AgHSe (Aem2) (+2% (100) biaxial strain) was studied in r2SCAN+rVV10, where its V/N equals 20.4 A^3/atom. Within r2SCAN+rVV10, ordered AlP0.5Sb0.5 (R3m) is found to have a V/N of 24.6 A^3/atom. MgZnTe2 (P-4m2) (+0.5% biaxial strain in the (100) plane) was studied in r2SCAN, where its V/N equals 31.3 A^3/atom. As2Ga5InP4 (P3m1) was studied in LDA, where its V/N equals 21.5 A^3/atom. Within WC, VMo3 (P4/mmm) is found to have a V/N of 14.8 A^3/atom. Ca2IrPt3 (R-3m) was studied in PET-OMat-S (machine-learned potential), where its V/N equals 18.8 A^3/atom. Within SG4, In2AlPSb2 (Imm2) is found to have a V/N of 29.2 A^3/atom. Within vdW-DF2, PS3Zn (R-3) is found to have a V/N of 22.0 A^3/atom. Within r2SCAN+SOC, InPdSr (C2/m) is found to have a V/N of 25.8 A^3/atom. ordered TiS1.25Te0.75 (P3m1) (under uniaxial strain of +2.4% in the [11-20] direction) was studied in LDA, where its V/N equals 20.8 A^3/atom. Within HSE06, L12 Pt3Ti is found to have a V/N of 14.9 A^3/atom. Experiment gives it a volume of 14.80 Å³/atom (diffraction). Within r2SCAN+rVV10, AgC2InZr4 (P-6m2) is found to have a V/N of 17.7 A^3/atom.